DFT results

Within MACE-MPA-0 (machine-learned potential), Mg2CuZnO4 (P4mm, #99) is found to have a bulk elastic modulus of 160 GPa.
Within PBEsol, ordered Rb0.4K0.6Cl (C2/m, #12) (-2% biaxial strain in the (001) plane) is found to have an average electron effective mass of 0.37 m_0.
wurtzite BN (-3% uniaxial strain along [11-20]) was studied in HSE06@PBE, where its calculated smallest valence-to-conduction band gap at the same k-point equals 9.731 eV. As measured, BN (hexagonal (h-BN), P63/mmc) has a smallest direct gap of 6.45 eV (film, doped, 300 K, photocurrent excitation spectroscopy).
Within PBE, a 2D slab of ZrS2 (+4% uniaxial strain along a shortest lattice vector) is found to have a calculated band gap of 1.23 eV.